Crystal & Symmetry & Case & expt. & Functional & Remark & Result \\
\hline
rhombohedral ordered Sr0.5Ca0.5CO3 & R-3 & - & - & SCAN+rVV10 & - & computed band gap 5.64 eV \\
orthorhombic CsPS3 & Immm & - & - & revPBE0 & - & computed smallest direct gap 3.870 eV \\
orthorhombic titania (TiO2) & Pmn21 & at the lattice parameters of HfO2 & unstrained TiO2 (phase not stated): band gap 3.2 eV (bulk) & hybrid DFT (HSE06) & - & computed band gap 3.27 eV \\
ScPdCuGe2 & I-4m2 & - & - & HISS & - & lowest optical phonon at the zone centre (negative if imaginary) 99.52 cm⁻¹ \\
trigonal RuOsSrO6 & P312 & - & - & revTPSS & - & volume 14.1 Å³/atom \\
tetragonal iron(III) phosphide (FeP) & I41md & - & FeP (MnP-type orthorhombic, helimagnetic, Pnma): ordered moment 0.37 μB (for Fe, neutron diffraction) & LDA (VWN) & - & density of states within about 0.2 eV of the Fermi level 0.688 states/eV per atom; mean Fermi velocity 2.677 10⁵ m/s; spin polarisation near the Fermi level -3.64 %; largest spin moment on one atom 0.985 μB \\
tetragonal AlScCuAgS4 & I-4 & - & - & B1WC & - & computed band gap 2.75 eV \\
rhombohedral ZnCd2BeTe4 & R3m & - & - & r²SCAN+D3(BJ) & doubtful: it includes the strain energy of another functional's geometry & energy of formation -0.44 eV/atom \\
15R-zinc(II) sulfide & R3m & +4.5% (0001) biaxial strain & - & DFT (r2SCAN) & - & lowest optical phonon at the zone centre (negative if imaginary) 50.67 cm⁻¹ \\
tetragonal caesium tellurate (Cs2TeO4) & I4/mmm & - & - & SevenNet-l3i5 (machine-learned potential) & doubtful: it relaxed to a cell whose proportions differ from the given one's by over 8%; without LO-TO splitting & top optical phonon 673 cm-1 \\
orthorhombic LiAuCa & Imm2 & - & - & DFT (LDA) & - & density of states within about 0.2 eV of the Fermi level 0.475 states/eV per atom \\
LaRh2B2N & I4/mmm & - & - & PET-OMAD-S (machine-learned potential) & - & shear modulus (Hill average) 69.15 GPa; Young's modulus (Hill average) 184.9 GPa; elastic constant C11 246.1 GPa; elastic constant C12 154.9 GPa; elastic constant C13 152.9 GPa; elastic constant C33 293.4 GPa \\
triclinic CsB3S5 & P1 & - & - & DFT (r2SCAN) & - & density 2.522 g/cm³; mean distance to the nearest neighbour 2.009 Å; lattice constant a 5.500 Å; lattice constant b 6.088 Å; lattice constant c 7.016 Å; mean distance from the Cs site to its 16 nearest neighbours 3.909 Å \\
CF5NS2 & P-1 & at 3 GPa & - & r²SCAN+D3(BJ) & - & computed smallest direct gap 3.493 eV \\
monoclinic SnW2S3Se3 & Cm & -0.8% (001) biaxial strain & - & r²SCAN+D3(BJ) & - & lattice constant a 17.82 Å; lattice constant b 3.322 Å; lattice constant c 6.651 Å; density 7.282 g/cm³; mean distance to the nearest neighbour 2.489 Å; shortest distance from S to its first shell of neighbours 2.454 Å \\
tetragonal Mo5TiGe2 & P-4m2 & - & - & hybrid DFT (HSE06) & - & lowest optical phonon at the zone centre (negative if imaginary) 149.1 cm⁻¹ \\
WC-type niobium mononitride & - & shear strain of +1.5% between the [11-20] and [1-100] directions & - & DFT (PBEsol) & - & mean distance to the nearest neighbour 2.211 Å; shortest distance from N to its first shell of neighbours 2.211 Å; longest distance from N to its first shell of neighbours 2.222 Å \\
tetragonal Pt2ZnNb & P4/mmm & - & - & DFT (r2SCAN) & - & lattice constant a 3.966 Å; lattice constant c 3.939 Å; density 14.70 g/cm³; mean distance to the nearest neighbour 2.795 Å \\
tetragonal ordered Ge0.25Si0.75 & I-42d & uniaxial strain ∥ [100]: -1.5% & - & GFN1-xTB (tight binding) & - & energy relative to the unstrained cell 1.325 meV/atom; uniaxial stress, positive in tension -1.234 GPa \\
BaErB2O6 & R-3 & - & - & SevenNet-0 (machine-learned potential) & - & lowest optical phonon at the zone centre (negative if imaginary) 55.84 cm⁻¹ \\
rhombohedral ordered KRbSe0.5Te0.5 & R3m & - & - & DFT (PBEsol) & - & volume 43.2 Å³/atom \\
tetragonal KRbSe & P42/mmc & - & - & PET-OMAD-S+D3(BJ) (machine-learned potential) & - & shear modulus (Hill average) 6.32 GPa; Young's modulus (Hill average) 17.18 GPa; elastic constant C11 28.44 GPa; elastic constant C12 16.70 GPa; elastic constant C13 15.52 GPa; elastic constant C33 30.03 GPa \\
orthorhombic ScLuSe2BrCl & Pmm2 & at the lattice parameters of LuScS2BrCl & - & HSE06+D3 & - & computed smallest direct gap 2.448 eV \\
trigonal ordered Cd0.375Hg0.625S0.75Se0.25 & P3m1 & - & - & MACE-MPA-0 (machine-learned potential) & - & volume 27.8 Å³/atom \\